With HSE06, we obtain for NbVO4 [Cmmm] (under uniaxial strain of +0.75% in the [001] direction) a net moment of 0.33 μB per atom. With r2SCAN, we obtain for Ti2MnRu [P4/mmm] a net moment of 0.14 μB per atom. Calculations on MgMn6Sn6 [P6/mmm] with PBEsol yield a net moment of 1.02 μB per atom. With PBEsol, we obtain for FeCoPtNi [Pmmm] (under uniaxial strain of -1.5% in the [010] direction) a net moment of 1.38 μB per atom. Experiment gives unstrained Fe0.25Co0.25Ni0.25Pt0.25 (alloy, Fm-3m) a saturation moment per atom of 1.456 μB (50 K, isothermal magnetization curve). With optB86b-vdW, we obtain for Bh CoPt [P-6m2] a net moment of 1.09 μB per atom. As measured, CoPt (P4/mmm) has a saturation moment per atom of 1.2 μB (magnetization). With PBEsol, we obtain for NaCl-type HoSb (fixed HoBi cell) a net moment of 1.88 μB per atom. With PW91, we obtain for IrCo3 [Pm-3m] a net moment of 0.98 μB per atom. With PBEsol, we obtain for MnAg3 [Cmmm] (remark: not the ground state) a net moment of 1.01 μB per atom. With PBE, we obtain for TaNiAs [Pnma] a net moment of 0.00 μB per atom. With PBEsol, we obtain for FePtPd [P3m1] (remark: not the ground state) a net moment of 1.22 μB per atom. Calculations on Lu3Mn2O7 [I4/mmm] with PBE+U yield a net moment of 0.75 μB per atom. Calculations on Mn3Ta2O8 [C2/c] with PBE+U yield a net moment of 0.00 μB per atom. Calculations on Zr3VO8 [Pm-3m] (at a pressure of 8 GPa) with PBEsol yield a net moment of 0.08 μB per atom. With r2SCAN, we obtain for VSiO4 [I4_1md] a net moment of 0.17 μB per atom. With optB88-vdW, we obtain for FeNiB [Fmmm] a net moment of 0.60 μB per atom. Calculations on B20 MnSi [P2_13] (under uniaxial strain of +1% in the [110] direction) with AM05 yield a net moment of 0.45 μB per atom. In experiments on unstrained MnSi (P213), the saturation moment per atom is 0.2 μB (below Curie temperature). Calculations on RhCu [P-6m2] with PBE (remark: doubtful) yield a net moment of 0.00 μB per atom. With PBE, we obtain for TiYAl2O6 [P-3m1] (+4.5% shear deformation between [1-100] and [0001]) a net moment of 0.10 μB per atom. With PBEsol, we obtain for HgBa2Ca2Fe3O8 [P4/mmm] a net moment of 0.55 μB per atom. Calculations on NiFe [C2/m] with PBEsol yield a net moment of 1.57 μB per atom. In experiments on NiFe (alloy, Fm-3m), the saturation moment per atom is 1.64 μB (magnetic induction). With HSE06, we obtain for MnSe [I-4m2] (-1% biaxial strain parallel to (110)) a net moment of 0.00 μB per atom. With revPBE, we obtain for Cr5P4I4 [P3m1] a net moment of 0.97 μB per atom. Calculations on CdPb2CuO4 [Pmm2] (at 6 GPa) with PBE+D3(BJ) yield a net moment of 0.10 μB per atom. Calculations on Ni4TiGeO8 [F-43m] (+1.5% biaxial strain in the (111) plane) with PBEsol yield a net moment of 0.57 μB per atom. Calculations on Fe5Co4Mn [P4/mmm] with PBEsol yield a net moment of 2.08 μB per atom. Calculations on MnSnTa2O8 [C2/m] with PBEsol yield a net moment of 0.42 μB per atom. Calculations on MoVSTe3 [P3m1] with PBE+D3(BJ) yield a net moment of 0.13 μB per atom. With PBEsol, we obtain for ThFe2 [Fd-3m] a net moment of 0.97 μB per atom. Calculations on CoTi [Pm-3m] with WC (remark: not the ground state; doubtful) yield a net moment of 0.35 μB per atom. Calculations on a nanosheet of CoBr2 with PBE (remark: not the ground state; doubtful) yield a net moment of 0.33 μB per atom. Calculations on Co2AlNi [Pmmm] with PBE yield a net moment of 0.68 μB per atom. Calculations on FePt2Ni [P4/mmm] (+0.75% shear strain between [100] and [001]) with optB86b-vdW yield a net moment of 1.16 μB per atom.